First-principles data

- Zn₃HgS₄ [Cm], at 1 GPa: r²SCANh calculated minimum direct energy gap 2.258 eV
- Ti3Si4C7 [R3m]: DFT (r2SCAN) calculated minimum direct energy gap 1.455 eV
- LiNbO3-type TiMgO₃, -1% uniaxial strain along [0001]: PBEsol+U calculated minimum direct energy gap 3.884 eV; vs expt.: unstrained TiMgO3 (R-3): band gap = 3.7 eV (298 K)
- 2H-MoTe₂ [P6₃/mmc]: r²SCAN+rVV10+SOC calculated minimum direct energy gap 1.009 eV; vs expt.: smallest direct gap = 1.03 eV (room-temperature photoluminescence)
- ZnFr₂F₄ [I4/mmm]: HSEsol+SOC calculated minimum direct energy gap 6.499 eV, directionally averaged hole effective mass (harmonic mean) 1.783 m₀, Hill shear modulus 14.43 GPa, isotropic Young's modulus in the Voigt–Reuss–Hill (VRH) scheme 37.43 GPa, elastic stiffness c11 59.52 GPa, elastic stiffness c12 28.40 GPa
- HgAg₂SiS₂Se₂ [Fmm2]: WC calculated minimum direct energy gap 0.341 eV
- BaSrTiS4 [P21/m]: DSH calculated minimum direct energy gap 3.980 eV
- MoW₃S₃Se₅ [P3m1]: DFT (LDA) calculated minimum direct energy gap 0.887 eV
- CdZn3Se2Te2 [R3m]: DSH calculated minimum direct energy gap 1.201 eV
- Zn₃Mg₂O₅ [I4̄m2], -2% biaxial strain in the (001) plane: DFT-PBEsol calculated minimum direct energy gap 1.292 eV; vs expt.: Zn0.6Mg0.4O (alloy, wurtzite, P63mc): optical gap = 4.35 eV (film, 298 K, approximate, excitonic absorption edge, barrier layers, optical transmittance)
- InLaTe₂ [R3m], +2% uniaxial strain along [11-20], other dimensions held: mBEEF calculated minimum direct energy gap 1.708 eV
- SnPdYLi [F4̄3m]: WC calculated minimum direct energy gap 0.932 eV